Calculated properties

[DFT (r2SCAN)] Cr2GeO5 [P-1]: net magnetic moment = 0.0 μB/atom
[r2SCAN+D4] C6H4O2NCl [P1]: volume = 11 Å³/atom; vs experiment: volume 11.08 Å³/atom (90 K, diffraction)
[r2SCAN+rVV10] KHI2 [I4/mcm]: volume = 33 Å³/atom
[DFT (r2SCAN)] Zr3Cu8P7 [R-3m]: formation energy = -0.7 eV/atom
[DFT-PBE] indium triphosphide [R-3m]: density = 4.15 g/cm³, cohesive energy = 3.27 eV/atom, states at Fermi level = 0.156 per eV per atom
[r2SCAN+U] VTcF6 [C2/m]: density = 3.79 g/cm³, energy above competing phases = 187 meV/atom
[DFT (r2SCAN)] NaPbO(BO3) [Pnma]: formation energy = -1.8 eV/atom
[hybrid DFT (HSE06)] LiAg3O2 [Ibam]: calculated least direct gap = 1.84 eV
[r2SCAN+rVV10] α-copper(II) iodate: calculated band gap = 1.2 eV
[r2SCAN+U] Cr2O3F [Pmc21]: largest atomic moment = 2.26 μB, magnetisation = 0.91 T, size of the spin polarisation at Fermi level = 100 %, lead of parallel spins over the best other order = 14.9 meV per magnetic atom
[r2SCAN+rVV10] TeI2 [P21/c]: density = 5.34 g/cm³, energy above competing phases = 44 meV/atom, cohesive energy = 1.87 eV/atom
[PBE force theorem] Cr3IrO6F2 [Cmmm], transition: Curie: Curie-Weiss temperature by the force theorem = 178 K, magnon bandwidth by the force theorem = 86 meV, spin-wave stiffness by the force theorem = 170 meV Å²
[a learned potential, on a structure that the potential relaxed and DFT didn't] BaLaTiMoO6 [C2/c]: volume by a learned potential, on a structure that it relaxed and DFT didn't = 12.72 Å³ per atom, formation energy by a learned potential, on a structure that it relaxed and DFT didn't = -3.103 eV per atom, energy above rivals by a learned potential, on a structure that it relaxed and DFT didn't = 65 meV per atom
[DFT (r2SCAN)] Na3VOS3 [Cmc21]: net magnetic moment = 0.0 μB/atom
[DFT (r2SCAN)] 2H-LiTaSe2: volume = 18 Å³/atom
[hybrid DFT (HSE06)] CsSc5S8 [C2/m]: calculated least direct gap = 2.71 eV